DFT results

Within r2SCAN with spin–orbit coupling, electrons as charge carriers in orthorhombic Rb2SnAs2 (Ibam, No. 72) is found to have a Seebeck coefficient α for a doping density of 1e+18/cm³ at 900 K of -743 uV/K, a Seebeck coefficient α for a doping density of 1e+19/cm³ at 900 K of -552 uV/K, a Seebeck coefficient α for a doping density of 1e+20/cm³ at 900 K of -358 uV/K and a Seebeck coefficient α for a doping density of 1e+21/cm³ at 900 K of -172 uV/K.
Electrons in Ba2PrSbO6 (Fm-3m) was studied in r2SCAN with spin–orbit coupling, where its Seebeck coefficient α for a doping density of 1e+18/cm³ at 600 K equals -519 uV/K, its Seebeck coefficient α for a doping density of 1e+19/cm³ at 600 K equals -329 uV/K, its Seebeck coefficient α for a doping density of 1e+20/cm³ at 600 K equals -190 uV/K and its Seebeck coefficient α for a doping density of 1e+21/cm³ at 600 K equals -91 uV/K.
tetragonal MgFeRhO4 (P4122, No. 91) was studied in r2SCAN+U, where its 1D u_rms(Mg) at 298 K equals 0.070 angstrom, its 1D u_rms(Fe) at 298 K equals 0.063 angstrom, its 1D u_rms(Rh) at 298 K equals 0.052 angstrom and its 1D u_rms(O) at 298 K equals 0.070 angstrom.
Holes in chalcopyrite CuAlS2 (I-42d) was studied in HSE06 with spin–orbit coupling, where its Seebeck coefficient α for a doping density of 1e+18/cm³ at 600 K equals 706 uV/K, its Seebeck coefficient α for a doping density of 1e+19/cm³ at 600 K equals 509 uV/K, its Seebeck coefficient α for a doping density of 1e+20/cm³ at 600 K equals 320 uV/K and its Seebeck coefficient α for a doping density of 1e+21/cm³ at 600 K equals 167 uV/K.
triclinic MgNi2AsO6 (P1, No. 1) was studied in r2SCAN+U, where its 1D u_rms(Mg) at 298 K equals 0.070 angstrom, its 1D u_rms(Ni) at 298 K equals 0.059 angstrom, its 1D u_rms(As) at 298 K equals 0.053 angstrom and its 1D u_rms(O) at 298 K equals 0.067 angstrom.
monoclinic Mg2HgSe3 (Cc, No. 9) was studied in r2SCAN+rVV10, where its phonon cut-off frequency ν_max equals 325 cm⁻¹, its highest LO phonon frequency at Γ equals 325 cm⁻¹, its ⟨ω_ph⟩ equals 162 cm⁻¹, its Debye temperature from the mean phonon frequency equals 312 K, its widest gap in the phonon density of states equals 95 cm⁻¹ and its vibrational energy at 0 K equals 30.2 meV atom⁻¹.
gamma-MnS (P63mc) was studied in r2SCAN and HSE06, where its ε_inf equals 5.02, its ε_ionic equals 2.59, its index of refraction equals 2.24, its birefringence equals 0.026, its reflectance R (hν < E_g) equals 0.147 and its optical polarizability equals 5.85 Å³ per formula unit. Measurements on MnS (P63mc) find an electronic permittivity of 6 (γ) and a refractive index of 2.45 (wurtzite, at 589 nm, mean over directions).
Within DFT (r2SCAN), langasite-type Ca3Al3TaSi2O14 (calculated at 300 K) is found to have a κ_ph ∥ a of 1.6 W/mK, a κ_ph ∥ b of 1.6 W/mK and a lattice part of the thermal conductivity along c of 2.0 W/mK.
monoclinic La2O2(O2) (C2/m, No. 12) was studied in DFT (r2SCAN), where its frequency of the strongest IR mode equals 239 cm⁻¹, its infrared intensity I_IR of the strongest IR-active phonon equals 1170 km/mol, its total IR intensity equals 4074 km/mol and its highest polar LO phonon frequency equals 531 cm⁻¹.
Within r2SCAN with spin–orbit coupling, orthorhombic BaInAsO (Pmc21, No. 26) (remark: The undoped crystal's own electrons and holes change the coefficient by 10 μV/K or more up to 10¹⁸ per cm³ at 600 K and up to 10¹⁹ at 900 K, and the second set's often at heavier doping and lower temperature too. Those values hang on the gap, and on giving electrons and holes the same relaxation time. r2SCAN usually makes a gap too narrow. HSE06 gives these bands a gap of 1.08 eV) is found to have an intrinsic σ/τ at 600 K of 0.0094 ×10¹⁸ per Ω m s and an intrinsic σ/τ at 900 K of 0.14 ×10¹⁸ per Ω m s.
Within r2SCAN+rVV10, hexagonal Ca5As3 (P63/mcm, No. 193) (remark: may be too low, without LO-TO splitting) is found to have a phonon cut-off frequency ν_max of 276 cm⁻¹.
monoclinic TlZrF5 (P21/c, No. 14) was studied in DFT (r2SCAN), where its thallium phonon band centre equals 40 cm⁻¹, its zirconium phonon band centre equals 247 cm⁻¹ and its fluorine phonon band centre equals 289 cm⁻¹.
Within DFT (r2SCAN), triclinic ZnGa2TeS3 (P1, No. 1) (remark: signs depend on the cell's orientation) is found to have a piezoelectric stress coefficient e31 of -0.01 C m⁻², a piezoelectric stress coefficient e32 of -0.02 C m⁻², a piezoelectric stress coefficient e33 of -0.02 C m⁻², a piezoelectric stress coefficient e34 of 0.04 C m⁻², a piezoelectric stress coefficient e35 of 0.07 C m⁻² and a piezoelectric stress coefficient e36 of -0.09 C m⁻².
orthorhombic BaCu2Si2O7 (Pnma, No. 62) (calculated at 600 K) was studied in DFT (r2SCAN), where its frequency below which phonons contribute 50% of κ_L in 100 nm grains equals 68 cm⁻¹ and its frequency below which phonons contribute 90% of κ_L in 100 nm grains equals 322 cm⁻¹.
Within DFT (r2SCAN), BaSr3Sn2 (Pmc21) (at 600 K) is found to have a wavenumber below which vibrational modes carry 50% of the heat current of 29 cm⁻¹ and a wavenumber below which vibrational modes carry 90% of the heat current of 83 cm⁻¹.
Within DFT (r2SCAN), monoclinic K2Cd2O3 (P21/c, No. 14) is found to have a V/N of 18 Å³/atom. Experimentally, it has a volume of 18.24 Å³/atom (diffraction).
Within DFT (r2SCAN), rhombohedral Li7NbO6 (R3, No. 146) (calculated at 300 K) is found to have a percentage ratio of third-order to harmonic forces under classical thermal sampling of 18, a % of heat-carrying phonon scattering from 4ph processes of 8 and a tunnelling contribution as a percentage of thermal conductivity of 21.
InSiTe (R-3m) was studied in r2SCAN+rVV10, where its 1D u_rms(In) at 298 K equals 0.128 angstrom, its 1D u_rms(Si) at 298 K equals 0.109 angstrom and its 1D u_rms(Te) at 298 K equals 0.127 angstrom.
tetragonal Ce2RhIn8 (P4/mmm, No. 123) was studied in DFT (r2SCAN), where its rms vibrational amplitude of cerium in the c direction at 298 K equals 0.077 angstrom, its rms displacement of Ce perpendicular to c at 298 K equals 0.076 angstrom, its rms vibrational amplitude of rhodium in the c direction at 298 K equals 0.086 angstrom, its rms displacement of Rh perpendicular to c at 298 K equals 0.078 angstrom, its rms vibrational amplitude of indium in the c direction at 298 K equals 0.096 angstrom and its rms displacement of In perpendicular to c at 298 K equals 0.102 angstrom.
monoclinic Mg2TiTa2N6 (C2/m, No. 12) was studied in r2SCAN with spin–orbit coupling (remark: The undoped crystal's own electrons and holes change the coefficient by 10 μV/K or more up to 10¹⁸ per cm³ at 900 K, and the second set's often at heavier doping and lower temperature too. Those values hang on the gap, and on giving electrons and holes the same relaxation time. r2SCAN usually makes a gap too narrow. HSE06 gives these bands a gap of 1.65 eV), where its intrinsic σ/τ at 600 K equals 0.00024 ×10¹⁸ per Ω m s and its intrinsic σ/τ at 900 K equals 0.016 ×10¹⁸ per Ω m s.
monoclinic YSiF7 (P21, No. 4) was studied in DFT (r2SCAN), where its longitudinal piezoelectric e constant maximised over direction equals 0.61 C m⁻², its maximum d_33 over all directions equals 9.0 pC/N, its largest shear component of the piezoelectric strain tensor equals 8.8 pC/N, its magnitude of the hydrostatic piezoelectric coefficient d_h equals 6.8 pC/N, its maximum longitudinal piezoelectric voltage coefficient g_33* equals 142 mV m/N and its maximum piezoelectric coupling k² for the thickness mode equals 6.5 %.
Within r2SCAN with spin–orbit coupling, TiCoRuAl (F-43m) (remark: The undoped crystal's own electrons and holes change the coefficient by 10 μV/K or more up to 10¹⁹ per cm³ at 300 K, up to 10²⁰ at 600 K and up to 10²⁰ at 900 K, and the second set's often at heavier doping and lower temperature too. Those values hang on the gap, and on giving electrons and holes the same relaxation time. HSE06 gives these bands a gap of 0.80 eV) is found to have an intrinsic σ/τ at 300 K of 0.50 ×10¹⁸ per Ω m s, an intrinsic σ/τ at 600 K of 4.7 ×10¹⁸ per Ω m s and an intrinsic σ/τ at 900 K of 12 ×10¹⁸ per Ω m s.
Electrons as charge carriers in monoclinic ZnWO4 (C2/c, No. 15) was studied in HSE06 with spin–orbit coupling, where its Seebeck coefficient α for a doping density of 1e+18/cm³ at 900 K equals -786 uV/K, its Seebeck coefficient α for a doping density of 1e+19/cm³ at 900 K equals -588 uV/K, its Seebeck coefficient α for a doping density of 1e+20/cm³ at 900 K equals -390 uV/K and its Seebeck coefficient α for a doping density of 1e+21/cm³ at 900 K equals -194 uV/K.
Electrons as charge carriers in orthorhombic BaAuSeF (Cmme, No. 67) was studied in HSE06 with spin–orbit coupling, where its Seebeck coefficient α for a doping density of 1e+18/cm³ at 900 K equals -615 uV/K, its Seebeck coefficient α for a doping density of 1e+19/cm³ at 900 K equals -418 uV/K, its Seebeck coefficient α for a doping density of 1e+20/cm³ at 900 K equals -231 uV/K and its Seebeck coefficient α for a doping density of 1e+21/cm³ at 900 K equals -85 uV/K.